{"compound": "NbRu4Mo5", "space_group": "No. 123", "method": "r2SCAN", "DOS within ~0.2 eV of EF [states/eV per atom]": 1.175}
{"compound": "C3H9ClSi", "space_group": "P21/m", "system": "+3.6% shear strain between [001] and [010]", "method": "HSE06+D3", "average nearest-neighbor distance ⟨dNN⟩ [Å]": 1.218, "minimum first-shell distance around H [Å]": 1.090, "distance from hydrogen to the furthest atom in its first coordination sphere [Å]": 1.093}
{"compound": "LaAsO4", "space_group": "I41/a", "method": "HSE06", "conduction-band effective mass [m0]": 0.50}
{"compound": "Ta2Co", "space_group": "No. 140", "method": "PET-OMAD-S (machine-learned potential)", "atomic volume [Å³/atom]": 15.1, "measured": "volume = 15.49 Å³/atom (diffraction)"}
{"compound": "Mo4NiGaC2", "space_group": "No. 187", "method": "mBEEF", "ΔHf [eV atom⁻¹]": 0.03}
{"compound": "BiSbTe2Se2", "space_group": "Cm", "method": "SCAN0", "calculated E_gap [eV]": 1.47}
{"compound": "KAgPtF6", "space_group": "P312", "method": "r2SCAN", "Hill shear modulus [GPa]": 8.48, "VRH-averaged elastic modulus E [GPa]": 22.95, "C11 [GPa]": 55.63, "C12 [GPa]": 42.10, "C13 [GPa]": 19.72}
{"compound": "Pd5CdSb", "space_group": "P4/mmm", "method": "LDA", "DOS within ~0.2 eV of EF [states/eV per atom]": 0.375}
{"compound": "COTe", "space_group": "No. 160", "system": "under 0.5 GPa pressure", "method": "HLE17", "calculated lowest direct bandgap [eV]": 3.246}
{"compound": "C4N5S3", "space_group": "No. 2", "system": "under uniaxial strain of +2% in the [010] direction", "method": "HSE12", "calculated E_gap [eV]": 0.00}
{"compound": "Ba2CuNi3P8", "space_group": "No. 115", "method": "HSE06", "calculated E_gap [eV]": 0.00}
{"compound": "ScMn2Ga4", "space_group": "No. 139", "method": "MACE-MPA-0 (machine-learned potential)", "Hill shear modulus [GPa]": 56.23, "VRH-averaged elastic modulus E [GPa]": 136.6, "C11 [GPa]": 162.9, "C12 [GPa]": 77.19, "C13 [GPa]": 22.97, "C33 [GPa]": 155.1}
{"compound": "Ba2HfO4", "space_group": "No. 139", "system": "under 15 GPa pressure", "method": "HSE06", "remark": "doubtful: two programs disagree under PBEsol", "calculated E_gap [eV]": 4.78}
{"compound": "In2SnS4", "space_group": "No. 63", "system": "cell parameters taken from Sc2SnS4", "method": "r2SCAN", "average nearest-neighbor distance ⟨dNN⟩ [Å]": 2.615, "average of the 6 shortest interatomic distances from the In site [Å]": 2.625}
{"compound": "Ti2FeIr2CoAl2", "space_group": "No. 115", "method": "MACE-MPA-0 (machine-learned potential)", "remark": "without LO-TO splitting", "highest optical phonon frequency at Γ [1/cm]": 345}
{"compound": "Pt5SSe8Te", "space_group": "P3m1", "method": "r2SCAN+D3(BJ)", "DOS within ~0.4 eV of EF [states/eV per atom]": 0.243}
{"compound": "Cd4SnSe2Te3", "space_group": "Imm2", "method": "PET-OMAD-S (machine-learned potential)", "Hill shear modulus [GPa]": 24.44, "VRH-averaged elastic modulus E [GPa]": 64.04, "ν_VRH": 0.310, "longitudinal sound velocity vl (polycrystalline) [km s⁻¹]": 3.527, "transverse elastic wave velocity in the polycrystal [km s⁻¹]": 1.850, "elastic-constant Debye temperature TD [K]": 208.5}
{"compound": "BaSr3O3", "space_group": "No. 44", "method": "SevenNet-l3i5 (machine-learned potential)", "atomic volume [Å³/atom]": 28.3}
{"compound": "FeSbO4", "space_group": "No. 109", "system": "FM state", "method": "HSE06", "net magnetization [μB per atom]": 0.50}
{"compound": "Nb2MoPt", "space_group": "No. 123", "method": "MACE-MPA-0 (machine-learned potential)", "Hill shear modulus [GPa]": 61.81, "VRH-averaged elastic modulus E [GPa]": 169.0, "C11 [GPa]": 317.8, "C12 [GPa]": 190.0, "C13 [GPa]": 162.5, "C33 [GPa]": 262.4}
{"compound": "MnB4", "space_group": "No. 71", "system": "all spins aligned parallel", "method": "PBEsol", "net magnetization [μB per atom]": 0.11}
{"compound": "La2TaNbO8", "space_group": "No. 2", "method": "MS-PBEl", "calculated E_gap [eV]": 3.82}
{"compound": "C13H16Ru", "space_group": "No. 2", "system": "under 4 GPa pressure", "method": "r2SCAN+rVV10", "calculated lowest direct bandgap [eV]": 3.434}
{"compound": "Ti5C6", "space_group": "No. 65", "method": "r2SCAN", "DOS within ~0.4 eV of EF [states/eV per atom]": 0.341}